Computed values

crystal; symmetry; system; lab value; functional; result
orthorhombic Ta3N5; Cmcm; temperature: 300, mass of: Ta, mass: 48.0; -; Boltzmann equation in the hybrid HSE06, with Ta's mass set to 48; "share of the lattice thermal conductivity that is tunnelling between modes at 300 K by the Boltzmann equation in HSE06, with one element's mass changed 4.00 %; share of the heat-carrying phonons' scattering that is by four-phonon collisions at 300 K by the Boltzmann equation in HSE06, with one element's mass changed 5.0 %; free path beyond which half of the heat is carried at 300 K by the Boltzmann equation in HSE06, with one element's mass changed 82.5 nm; lattice thermal conductivity along a at 300 K by the Boltzmann equation in HSE06, with one element's mass changed 19.39 W/(m K); lattice thermal conductivity along b at 300 K by the Boltzmann equation in HSE06, with one element's mass changed 15.65 W/(m K); lattice thermal conductivity along c at 300 K by the Boltzmann equation in HSE06, with one element's mass changed 18.91 W/(m K)"
trigonal LiNiC3O6; P-31m; -; -; r²SCAN+U; "shear modulus 5 GPa; Young's modulus 14 GPa"
rhombohedral Bi8S3; R-3m; -; -; r2SCAN meta-GGA; magnetic moment 0.00 μB per atom
triclinic BiRuO5; P1; -; -; r²SCAN+rVV10; volume 15.8 Å³ per atom
monoclinic Ca2Ti3O8; C2/m; -; -; r²SCAN+U+rVV10; "lattice thermal conductivity in its best direction at 300 K by the Boltzmann equation in r2SCAN+U 6.08 W/(m K); rise in the lattice thermal conductivity in r2SCAN+U with dispersion forces at 300 K with one isotope of each element 0.32 %"
hexagonal TlScS2; P63/mmc; start: r²SCAN; band gap = 1.51 eV (optical); GW (G0W0 from r²SCAN); computed band gap 1.80 eV
tetragonal Li2GaAlS4; I-4; -; -; HSE06 hybrid DFT; "computed least direct gap 4.59 eV; computed band gap with spin-orbit coupling 4.58 eV; density 2.48 g/cm³; energy above competing phases 2 meV/atom"
rhombohedral Ba4HfO6; R-3c; -; -; r2SCAN meta-GGA; volume 18.3 Å³ per atom